Calculated properties

HSE06 predicts that InAlP2 (No. 122) (using the r²SCAN-relaxed structure) has a theoretical E_gap of 2.35 eV. Experiment gives In0.5Al0.5P (zincblende random alloy, F-43m) a smallest direct gap of 2.6 eV (film, low-temperature optical absorption).
HSE06+D3 predicts that MoF5 (No. 12) (remark: D3 may have made this false) has a theoretical E_gap of 2.48 eV.